hexagonal Y2MnGa3 in P63/mmc, Cu substitutional on Mn (Cu_Mn), 16.7% Cu-doped by r²SCAN -> a-axis lattice constant 5.571 Å, length of lattice vector c 8.593 Å, average distance from the dopant site to its 6 nearest neighbors 2.673 Å, relative variation of the volume per atom -0.787 %
cubic KBaHgSb in F-43m by HSE06 -> a-axis lattice constant 8.349 Å, volumetric mass density 5.693 g cm⁻³, average nearest-neighbor distance 3.615 Å, shortest interatomic distance 3.615 Å
tetragonal FePt3 in P4/mmm by PBEsol -> a-axis lattice constant 3.869 Å, length of lattice vector c 3.827 Å
rhombohedral K2H6PbO6 in R-3, Sn substitutional on Pb (Sn_Pb), substitution level 1/4 by r²SCAN -> a-axis lattice constant 6.622 Å, average distance from the dopant site to its 6 nearest neighbors 2.074 Å, relative variation of the volume per atom -1.099 %
tetragonal PdCuAu6 in I4/mmm by r²SCAN (remark: doubtful: the k-mesh, or the interpolation on it, may be too coarse) -> a-axis lattice constant 3.996 Å, length of lattice vector c 16.57 Å
tetragonal Co3Si in I4/mcm, Zn substitutional on Si (Zn_Si), substitution level 1/8 by PBEsol -> a-axis lattice constant 4.800 Å, length of lattice vector c 7.247 Å, average distance from the dopant site to its 8 nearest neighbors 2.401 Å, relative variation of the volume per atom 1.536 %
triclinic SrMoN3 in P1, Ta substitutional on Mo (Ta_Mo) (site 1 of 2), substitution level 1/6 by HSE06 -> a-axis lattice constant 3.685 Å, cell parameter along the b axis 6.324 Å, length of lattice vector c 6.659 Å, average distance from the dopant site to its 5 nearest neighbors 2.003 Å, relative variation of the volume per atom 1.922 %
monoclinic Nb3WSeTe7 in Cm, Sb substitutional on Se (Sb_Se), substitution level 1/4 by rVV10 (remark: doubtful: the cells may differ in a second way, such as a distortion that only some of them made, so their differences needn't come from the stated change) -> a-axis lattice constant 6.382 Å, cell parameter along the b axis 3.685 Å, length of lattice vector c 27.63 Å, relative variation of the volume per atom 0.114 %
tetragonal Ir2AuSi2 in I4/mmm, Sb substitutional on Si (Sb_Si), substitution level 1/18 by r²SCAN -> a-axis lattice constant 3.696 Å, length of lattice vector c 11.38 Å, average distance from the dopant site to its 8 nearest neighbors 2.605 Å, relative variation of the volume per atom 1.519 %
monoclinic iodine in C2 by r2SCAN+D3(BJ) -> a-axis lattice constant 7.829 Å, cell parameter along the b axis 4.520 Å, length of lattice vector c 14.77 Å
Al3P2As in P3m1, Si substituting for As, 1 in 4 by r²SCAN -> a-axis lattice constant 3.901 Å, length of lattice vector c 9.688 Å, average distance from the dopant site to its 4 nearest neighbors 2.437 Å, relative variation of the volume per atom 0.154 %
Ba3RuO5 in Immm by PBEsol -> a-axis lattice constant 3.824 Å, cell parameter along the b axis 6.083 Å, length of lattice vector c 12.42 Å, volumetric mass density 6.818 g cm⁻³, average nearest-neighbor distance 2.245 Å, average distance from Ba to its 7 nearest neighbors 2.736 Å
epsilon-indium monoselenide in P-6m2, Zn substitutional on Se (Zn_Se) (site 1 of 2), substitution level 1/16 by r2SCAN+D3(BJ) -> a-axis lattice constant 4.033 Å, length of lattice vector c 16.50 Å, average distance from the dopant site to its 3 nearest neighbors 2.695 Å, relative variation of the volume per atom -1.761 %
orthorhombic Cd5STe4 in Imm2 by HSE06 -> a-axis lattice constant 4.543 Å, cell parameter along the b axis 22.78 Å, length of lattice vector c 6.402 Å, volumetric mass density 5.537 g cm⁻³, average nearest-neighbor distance 2.726 Å, shortest interatomic distance 2.567 Å
orthorhombic HfCrAl4 in Pmma by r²SCAN -> a-axis lattice constant 7.607 Å, cell parameter along the b axis 3.964 Å, length of lattice vector c 6.579 Å, volumetric mass density 5.665 g cm⁻³, average nearest-neighbor distance 2.522 Å, shortest interatomic distance 2.370 Å
cubic In3Se4 in P-43m, P substitutional on Se (P_Se), substitution level 1/16 by r²SCAN -> a-axis lattice constant 5.976 Å, average distance from the dopant site to its 3 nearest neighbors 2.521 Å, relative variation of the volume per atom -2.528 %
tetragonal La2ScPd4Sb3 in P-4m2, Ag substitutional on Pd (Ag_Pd) (site 2 of 3), 25% Ag-doped by r²SCAN -> a-axis lattice constant 4.454 Å, length of lattice vector c 11.67 Å, average distance from the dopant site to its 4 nearest neighbors 2.765 Å, relative variation of the volume per atom 1.918 %
monoclinic PtPd3Sb in C2/m, Ag substitutional on Pd (Ag_Pd) (next to 6 Pd, 1 Pt and 5 Sb), substitution level 1/18 by PBEsol -> a-axis lattice constant 8.797 Å, cell parameter along the b axis 4.013 Å, length of lattice vector c 9.050 Å, average distance from the dopant site to its 12 nearest neighbors 2.900 Å, relative variation of the volume per atom 0.526 %
L10 FePt in P4/mmm by r²SCAN -> a-axis lattice constant 2.736 Å, length of lattice vector c 3.718 Å [experiment: a = 2.724, c = 3.72 Å (diffraction)]
tetragonal SrFeB in P4/nmm by PBEsol -> a-axis lattice constant 3.693 Å, length of lattice vector c 8.652 Å
tetragonal HZO in I41md by HSE06 -> a-axis lattice constant 7.178 Å, length of lattice vector c 10.39 Å
C40 chromium disilicide in P6222, Co substitutional on Si (Co_Si), substitution level 1/18 by r²SCAN -> a-axis lattice constant 4.398 Å, length of lattice vector c 6.268 Å, average distance from the dopant site to its 10 nearest neighbors 2.483 Å, relative variation of the volume per atom 0.561 %
CoPt, (001) film, about 7 Å thick by PBEsol -> a-axis lattice constant 2.673 Å, average nearest-neighbor distance 2.518 Å, thickness d from the bottommost to the topmost atom 5.077 Å
hexagonal NiZn2Al6 in P-62m by r²SCAN -> a-axis lattice constant 6.907 Å, length of lattice vector c 3.262 Å, volumetric mass density 4.328 g cm⁻³, average nearest-neighbor distance 2.508 Å, shortest interatomic distance 2.437 Å
Cs2GeI4 in I4/mmm by r²SCAN -> a-axis lattice constant 5.891 Å, length of lattice vector c 19.24 Å
monoclinic tungsten trioxide in P21/c by r²SCAN -> a-axis lattice constant 7.621 Å, cell parameter along the b axis 7.396 Å, length of lattice vector c 10.69 Å, lattice angle β of the conventional cell 134.4 degrees [experiment: a = 7.297, b = 7.528, c = 7.68 Å (monoclinic, powder, P21/n setting, XRD Rietveld refinement, on the paper's own axes)]
monoclinic In4PAs3 in Cm by r²SCAN -> a-axis lattice constant 14.20 Å, cell parameter along the b axis 4.285 Å, length of lattice vector c 7.416 Å, volumetric mass density 5.342 g cm⁻³, average nearest-neighbor distance 2.602 Å, lattice angle β of the conventional cell 100.1 degrees
NiP2 in Pnnm, Pt substituting for Ni, 1 in 8 by r²SCAN -> a-axis lattice constant 4.390 Å, cell parameter along the b axis 5.492 Å, length of lattice vector c 3.496 Å, average distance from the dopant site to its 6 nearest neighbors 2.367 Å, relative variation of the volume per atom 2.417 %
Heusler TiPd2In, Pt substitutional on Pd (Pt_Pd), substitution level 1/16 by r²SCAN -> a-axis lattice constant 6.404 Å, average distance from the dopant site to its 8 nearest neighbors 2.763 Å, relative variation of the volume per atom 0.112 %
tetragonal Rb3MgH5 in I4/mcm, Na substitutional on Rb (Na_Rb) (8-fold site), substitution level 1/12 by HSE06 -> a-axis lattice constant 7.876 Å, length of lattice vector c 12.32 Å, relative variation of the volume per atom -1.525 %
alpha-titanium in P63/mmc, substitutional Fe dopant (Fe_Ti), substitution level 1/36 by r²SCAN -> a-axis lattice constant 2.924 Å, length of lattice vector c 4.636 Å, average distance from the dopant site to its 12 nearest neighbors 2.861 Å, relative variation of the volume per atom -0.838 %
Hf3ZrS2Se6 in P3m1 by r2SCAN+D3(BJ) -> a-axis lattice constant 3.730 Å, length of lattice vector c 24.46 Å